Computed values

Formula, Symmetry, Case, experiment, Method, Remark, Result
S₁₀Sn₄Zr, No. 12, -, -, PET-OMAD-S+D3(BJ) (machine-learned potential), without LO-TO splitting, maximum zone-center phonon frequency (no LO-TO splitting) 338 1/cm
Cs2LaBiSe4, P2/m, -, -, DD-RSH-CAM, -, theoretical band-gap energy 2.6 eV
BaO₃Pd, No. 186, "(10-10)-oriented surface, 9.8 Å film", -, HSE, -, E_vac − E_VBM 4.9 eV
Cd₂Te₃Zn, No. 36, -, -, EV93, -, reciprocal of the direction-averaged inverse hole effective mass 0.285 m_0
calcium difluoride, No. 189, "neutral vacancy on the F sublattice (11-fold site), 54-atom cell", undoped CaF2 (Fm-3m): band gap = 12.0 eV, HSE, -, theoretical widest DOS gap near the Fermi level EF 6.615 eV; theoretical gap between the highest occupied and lowest unoccupied levels 1.766 eV; total magnetic moment per cell 1 μB; largest atomic spin magnetic moment 0.027 μB
PtTe, No. 131, "(101)-oriented surface, 10.2 Å film", -, GGA-PBEsol, -, surface energy γ 0.6 J m⁻²
CuI3, P-1, "neutral I vacancy (site 1 of 3), 32-atom cell, Cu-rich", -, DFT-LDA, doubtful: it includes the strain energy of another functional's geometry, formation energy 0.7 eV
HfO₁₂Sn₃Zn₄, No. 2, -, -, r²SCAN, -, average nearest-neighbor distance around Sn (CN = 6) 2.073 angstrom
SC16 GaAs, Pa-3, "Sc substituting for Ga, 1 in 16", "undoped GaAs (sphalerite, F-43m): band gap = 1.43 eV (at Γ)", HSE, -, theoretical widest DOS gap near the Fermi level EF 0.398 eV; theoretical gap between the highest occupied and lowest unoccupied levels 0.398 eV
Ti5C4N, Immm, -, -, optB86b-vdW, -, theoretical band-gap energy 0.0 eV
BiRu3O6, R3, "neutral H interstitial, 30-atom cell", -, HSE, -, average DOS within approximately ±0.4 eV of the Fermi level 0.395 states/eV per atom
Sc5BiTe4, Immm, "neutral Sc vacancy (site 3 of 3), 30-atom cell", -, r²SCAN, -, average DOS within approximately ±0.4 eV of the Fermi level 0.645 states/eV per atom
GeOsSc, No. 189, "neutral Os antisite on the Ge site (next to 6 Os and 3 Sc), 27-atom cell", -, r²SCAN, -, average DOS within approximately ±0.4 eV of the Fermi level 0.411 states/eV per atom
GeLaO₅Sc, No. 15, -, -, HSE, -, a 6.891 angstrom; b lattice parameter 9.279 angstrom; cell length c 7.297 angstrom
Ag₂In, -, "(101)-oriented film, about 8 Å thick ({610} on the underlying cubic axes), with Au for the outermost In", -, WC, -, workfunction 4.3 eV
stannous sulfide, No. 19, "(001)-oriented surface, 19.4 Å film", -, MS0, doubtful: it includes the strain energy of another functional's geometry, surface energy γ 0.2 J m⁻²
AgCuOTe, No. 129, "(100)-oriented surface, 7.5 Å film", -, r²SCAN, -, mean nearest-neighbour (NN) spacing 2.235 angstrom; slab thickness d between the centres of the outermost atoms 6.454 angstrom; shortest interatomic contact 1.910 angstrom
cotunnite hafnium(IV) oxide, No. 62, "(010)-oriented surface, 9.9 Å film", -, SevenNet-0 (machine-learned potential), -, surface energy γ 1.0 J m⁻²
ordered In₀.₆Al₀.₄As₀.₈Sb₀.₂, No. 44, "(010)-oriented surface, 8.5 Å film", -, HLE16, -, CBM depth below vacuum 4.7 eV
AlPt₃, No. 221, -, a = 3.876 Å (Cu3Au type); AlPt3 (phase not stated): density = 17.453 g/cm³ (X-ray), r²SCAN, -, a 3.891 angstrom; density 17.26 g/cm³; mean nearest-neighbour (NN) spacing 2.751 angstrom; average nearest-neighbor distance around Pt (CN = 12) 2.751 angstrom
dicopper tin trisulfide, No. 43, "(010)-oriented surface, 5.7 Å film", -, HISS, doubtful: it includes the strain energy of another functional's geometry, surface energy γ 0.5 J m⁻²
CoBr2, P-3m1, "sheet, 1 layer", "CoBr2 (P-3m1): band gap = 3.0 eV (film, 1 layer, scanning tunnelling spectroscopy)", HSE12, -, theoretical band-gap energy 4.3 eV
Ag₂Ba₃Sn₂, No. 12, "(010)-oriented surface, 9.9 Å film", -, DFT-LDA, -, surface energy γ 0.8 J m⁻²
Ni2GeO4, Fd-3m, "Se substituting for Ni, 1 in 8", -, HSE, -, theoretical widest DOS gap near the Fermi level EF 2.112 eV; theoretical gap between the highest occupied and lowest unoccupied levels 2.112 eV; total magnetic moment per cell 14 μB; largest atomic spin magnetic moment 1.754 μB
Fe₃Ir, No. 166, -, -, PBEsol+DMFT, -, max. long-lived d moment (PM state) 2.339 μB; largest instantaneous d-electron local moment 2.656 μB
Sr3Mg2Au3Sn, Amm2, "(010) surface, 6.7 Å film", -, N12, doubtful: it includes the strain energy of another functional's geometry, surface energy γ 0.8 J m⁻²
Cd₃Mg₃Se₄Te₂, No. 156, "neutral Mg antisite on the Se site (site 2 of 4), 48-atom cell, from the pure elements", -, PET-OMat-S (machine-learned potential), -, formation energy 4.4 eV
Co₃Ni₂Pt, -, "(001)-oriented film, about 10 Å thick", -, GGA-PBEsol, doubtful, spin polarization around the Fermi energy -78.73 %
Ge₂MgO₆Sn, No. 146, -, -, r²SCAN+rVV10, -, theoretical band-gap energy 3.3 eV
N₃NbTa₂, No. 194, "Pb at the Ta position, 1 in 16", -, r²SCAN, -, substitution energy 6.5 eV
AgAuIn₄, No. 123, "(101)-oriented surface, 11.3 Å film", -, r²SCAN+SOC, -, workfunction 4.1 eV
ordered TaW₁.₅Mo₀.₅N₃, No. 156, "neutral vacancy on the N sublattice (next to 4 W), 48-atom cell, from the pure elements", -, r²SCAN+SOC, doubtful: it includes the strain energy of another functional's geometry, formation energy 0.9 eV